Calculated properties

monoclinic ordered Ga₀.₂₅Al₀.₇₅As [Cc] by r2SCAN meta-GGA => density ρ 4.091 g/cm3, mean NN distance 2.456 Å, length of lattice vector a 13.90 Å, lattice parameter b 8.026 Å, lattice parameter c 6.951 Å, conventional unit cell angle β 109.5 °
Sn2SSe [R-3m] by r2SCAN meta-GGA => density ρ 5.591 g/cm3, mean NN distance 2.939 Å, length of lattice vector a 4.184 Å, lattice parameter c 20.47 Å, average distance from the Sn site to its 6 nearest neighbors 2.958 Å
Sc2B3As5 [Fmm2], at 0.5 GPa by rev-vdW-DF2 => density ρ 5.214 g/cm3, mean NN distance 2.121 Å, average distance from the Sc site to its 8 nearest neighbors 2.843 Å
cubic Ru₇Pt [Im-3m] by DFT (PBEsol) => density ρ 13.39 g/cm3, mean NN distance 2.629 Å, length of lattice vector a 6.072 Å, average distance from the Pt site to its 8 nearest neighbors 2.629 Å
tetragonal YSc₃Al₃N₇ [I4mm] by DFT (PBE) => density ρ 4.364 g/cm3, mean NN distance 2.050 Å, length of lattice vector a 3.187 Å, lattice parameter c 30.19 Å, average distance from the Al site to its 6 nearest neighbors 2.152 Å
In3Ga2BN6 [P3m1] by DFT (PBE) => density ρ 6.175 g/cm3, mean NN distance 1.929 Å, length of lattice vector a 3.321 Å, lattice parameter c 16.30 Å, average distance from the B site to its 4 nearest neighbors 1.860 Å
cubic Ba₂ZrSnO₆ [Fm-3m] by DFT (PBEsol) => density ρ 6.742 g/cm3, mean NN distance 2.244 Å, length of lattice vector a 8.301 Å, average distance from the Ba site to its 3 nearest neighbors 2.935 Å
rhombohedral Mg₂HfGeO₆ [R3] by r2SCAN meta-GGA => density ρ 6.316 g/cm3, mean NN distance 1.946 Å, length of lattice vector a 5.127 Å, lattice parameter c 13.71 Å, average distance from the Hf site to its 6 nearest neighbors 2.089 Å
cubic Sc₃GaSi [Pm-3m] by DFT (PBE) => density ρ 3.153 g/cm3, mean NN distance 2.689 Å, length of lattice vector a 4.967 Å, average distance from the Si site to its 6 nearest neighbors 2.483 Å
rhombohedral ordered CdS₀.₆Se₀.₄ [R3m] by DFT (PBEsol) => density ρ 5.208 g/cm3, mean NN distance 2.543 Å, length of lattice vector a 4.188 Å, lattice parameter c 51.39 Å, average distance from the Cd site to its 4 nearest neighbors 2.567 Å
trigonal In₂AuSb₃ [P-3m1] by r2SCAN meta-GGA => density ρ 8.222 g/cm3, mean NN distance 2.906 Å, length of lattice vector a 4.255 Å, lattice parameter c 10.20 Å, average distance from the Au site to its 6 nearest neighbors 2.820 Å
gamma-H₂CdO₂ by PBE+D3(BJ) => density ρ 4.814 g/cm3, mean NN distance 1.242 Å, length of lattice vector a 6.614 Å, lattice parameter b 10.18 Å, lattice parameter c 3.463 Å, conventional unit cell angle β 119.9 ° [measured: density 4.908 g/cm³ (γ, monoclinic Im, powder, X-ray density), b = 10.223 Å (X-ray diffraction, on the paper's own axes)]
monoclinic SnZn₂SeTe₂ [Cm] by r2SCAN meta-GGA => density ρ 5.361 g/cm3, mean NN distance 2.625 Å, length of lattice vector a 15.78 Å, lattice parameter b 4.311 Å, lattice parameter c 10.70 Å, conventional unit cell angle β 96.74 °
CsPbI₂Br perovskite [P4/mmm] by DFT (PBEsol) => density ρ 4.857 g/cm3, mean NN distance 3.282 Å, length of lattice vector a 6.281 Å, lattice parameter c 5.839 Å, minimum distance from Pb to any other atom 2.920 Å
bcc iron, biaxially strained by +1% in the (001) plane by DFT (PBE) => density ρ 8.094 g/cm3, mean NN distance 2.460 Å, shortest bond length from Fe to its first coordination sphere 2.460 Å, maximum first-shell Fe–neighbour separation r_max 2.460 Å, strain component in the direction normal to (001) -0.994 % [measured: unstrained Fe (bcc, Im-3m): density 7.874 g/cm³ (293 K)]
rhombohedral GaBAs₂ [R3m] by DFT (PBE) => density ρ 5.123 g/cm3, mean NN distance 2.196 Å, length of lattice vector a 3.729 Å, lattice parameter c 18.60 Å, first-shell ⟨d⟩ at the As site 2.260 Å